C4H5N3O5 [P-1, triclinic]
functional: rVV10
remark: doubtful
unit-cell edge length c: 8.128 Å
lab value: a = 6.302, b = 6.923, c = 8.233 Å (single crystal, 170 K, single-crystal X-ray diffraction, on the paper's own axes)

Sc5Pt4Sn [P4/mmm], +1.6% uniaxial strain along [100]
functional: r²SCAN
remark: doubtful: the k-mesh, or the interpolation on it, may be too coarse
unit-cell edge length c: 17.69 Å
shortest Sc–X distance (X in the first shell): 2.839 Å
average lateral strain: -0.824 %

LaCsS2 [R-3m, rhombohedral], +1.6% biaxial strain in the (11-20) plane
functional: r²SCAN
unit-cell edge length c: 24.64 Å
crystallographic density Dx: 4.148 g/cm^3
average nearest-neighbor distance ⟨dNN⟩: 3.093 Å
shortest La–X distance (X in the first shell): 2.928 Å
maximum distance from La to its first-shell neighbors: 2.957 Å
perpendicular strain ε⊥ along the (11-20) normal: -0.962 %
lab value: unstrained LaCsS2 (R-3m): a = 4.303, c = 24.088 Å

CaC4O4 [I41/amd], +0.8% uniaxial strain along [100]
functional: HSE
unit-cell edge length c: 10.23 Å
crystallographic density Dx: 2.037 g/cm^3
average nearest-neighbor distance ⟨dNN⟩: 1.367 Å
shortest C–X distance (X in the first shell): 1.203 Å
maximum distance from C to its first-shell neighbors: 1.255 Å
average lateral strain: -0.091 %
lab value: unstrained CaC4O4 (SrADC type, tetragonal, I41/amd): a = 6.878, c = 10.201 Å (300 K, X-ray diffraction)